DFT results

compound  symmetry  case  theory  remark  result  observed
tetragonal perovskite BaTiO3  -  under uniaxial strain of -1% in the [100] direction  r²SCAN  doubtful  c lattice constant 4.138 angstrom; shortest bond length from O to its first coordination sphere 1.819 angstrom  unstrained BaTiO3 (tetragonal perovskite, P4mm): a = 3.994, c = 4.038 Å (298 K)
monteponite (CdO)  -  -  HSE  -  calculated direct gap Eg,dir 2.145 eV  smallest direct gap = 2.22 eV (polycrystal, optical, degenerate n-type, annealed at 800 C, Burstein shifted, photocurrent spectroscopy)
Hf2ZrSiO8  P-4m2, tetragonal  -  GGA-PBEsol  -  D_calc 8.009 g/cc; average nearest-neighbor distance 1.978 angstrom; lattice parameter along the a axis 3.461 angstrom; c lattice constant 10.46 angstrom; average Si-site bond length (4 nearest neighbors) 1.908 angstrom  -
PbS  P63/mmc  started as wurtzite  rev-vdW-DF2  -  average volume per atom 32.3 A^3/atom  PbS (Fm-3m): volume = 26.06 Å³/atom (250 K, diffraction)
Mg2LaSbO6  R-3, rhombohedral  -  GGA-PBEsol  -  heat of formation -2.51 eV/atom  -
GeFe2O4  Fd-3m  -  GGA-PBE  -  lattice parameter along the a axis 8.453 angstrom; D_calc 5.462 g/cc; average nearest-neighbor distance 1.896 angstrom; shortest bond length from O to its first coordination sphere 1.803 angstrom; longest center-to-vertex distance in the O coordination polyhedron 1.803 angstrom  a = 8.411 Å (spinel), density = 5.55 g/cm³ (spinel)
SiC  Pmma, orthorhombic  -  GGA-PBE  -  average volume per atom 10.7 A^3/atom  SiC (R3m): volume = 10.33 Å³/atom (diffraction)
LuScO2Cl2  P4mm, tetragonal  -  PBE+D3(BJ)  -  harmonic average of the effective mass of holes over crystal directions 0.972 m0  -
CrOsO6  P4/mbm, tetragonal  +1% equibiaxial strain in (001), other strain components zero  r²SCAN  -  calculated band-gap energy 0.00 eV  -
PtAgCu4  Pm  +1% biaxial strain in the (001) plane  EAM (force field)  -  average volume per atom 13.2 A^3/atom  -
In4Ga2P3As3  Cm, monoclinic  under uniaxial strain of -1.5% in the [001] direction  MACE-MPA-0 (machine-learned potential)  -  strain energy 1.379 meV atom⁻¹; uniaxial stress (tension positive) -1.131 GPa  -
BaTaO3  Pm-3m, cubic  -  GGA-PBEsol  -  average volume per atom 13.6 A^3/atom  -
cubic diamond (C)  -  -  r²SCAN  -  average volume per atom 5.7 A^3/atom  volume = 5.67 Å³/atom (303 K, diffraction)
PbSi5N8  R-3m, rhombohedral  ε_biax = +4.5% in the (0001) plane  r²SCAN  doubtful  static k value 18.1  -
TiVFe2  P4/mmm  +2% biaxial strain in the (001) plane  GGA-PBE  -  density of states within about 0.2 eV of the Fermi energy 0.937 states/eV per atom; average vF 2.553 10⁵ m/s; spin polarization ratio near the Fermi energy 58.65 %; largest single-site spin moment (m_max) 0.622 Bohr magnetons  -
Li2Ga  P63/mmc, hexagonal  -  GGA-PBE  -  D_calc 2.869 g/cc; lattice parameter along the a axis 4.536 angstrom; c lattice constant 5.433 angstrom  -
InGa3Te2Se2  P3m1  -1% biaxial strain in the (0001) plane  HSE06@PBE  -  calculated band-gap energy 1.05 eV  -
TaMoS2Se2  P3m1  -1.5% biaxial strain in the (0001) plane  PBE+D3(BJ)  -  lattice parameter along the a axis 3.237 angstrom; c lattice constant 24.80 angstrom; D_calc 7.361 g/cc; average nearest-neighbor distance 2.478 angstrom; shortest bond length from S to its first coordination sphere 2.409 angstrom; longest center-to-vertex distance in the S coordination polyhedron 2.439 angstrom  -
Y3TiO6  P-62m  +2% biaxial strain in the (0001) plane, other dimensions held  r²SCAN  doubtful  strain energy 8.737 meV atom⁻¹  -
ordered Sc0.5Al0.5N  I-42d, tetragonal  -  GGA-PBEsol  -  calculated direct gap Eg,dir 2.634 eV  -
ordered Cs0.5Li0.5Te  P63/mmc, hexagonal  under 1.5 GPa pressure  r²SCAN  -  min. optical phonon freq. at Γ (imag. as negative) -40.97 cm^-1  -
CuBr2  -  nanosheet  GGA-PBE  -  min. optical phonon freq. at Γ (imag. as negative) 33.37 cm^-1  -
ordered Sn0.5Si0.5C  P3m1, trigonal  -  HSE06@PBE  -  calculated direct gap Eg,dir 2.959 eV  -
Bi  Im-3m, cubic  -  MACE-MPA-0 (machine-learned potential)  -  energy per atom referenced to the R-3m structure 126.3 meV atom⁻¹  -
In8Te2Se3S3  P3m1  -  PET-MAD-S 1.6+D3(BJ) (machine-learned potential)  -  C44 9.25 GPa  -
Ni4TiGeO8  F-43m, cubic  -  PBE+U  -  heat of formation -1.96 eV/atom  -
CdZn2Se3  P3m1, trigonal  -  DFT-LDA  -  electron effective mass m* 0.06 m0  -
Mn3AlC  Pm-3m, cubic  ferromagnetic  rSCAN  -  net magnetic moment μ 1.25 μ_B/atom  Mn3AlC (cubic perovskite, Pm-3m): saturation moment per atom = 0.75 μB
ordered AlP0.375As0.625  Pm, monoclinic  under uniaxial strain of -3.6% in the [001] direction  DFT-LDA  -  electron effective mass m* 0.32 m0  -
LuCrGe2  Cmcm, orthorhombic  -  GGA-PBEsol  -  calculated band-gap energy 0.00 eV  -
LiInF4  R-3m, rhombohedral  -  GGA-PBE  -  heat of formation -2.56 eV/atom  -
ordered Mg0.75Zn0.25  Pm-3m, cubic  -  PW91  -  density of states within about 0.2 eV of the Fermi energy 0.410 states/eV per atom; average vF 10.83 10⁵ m/s  -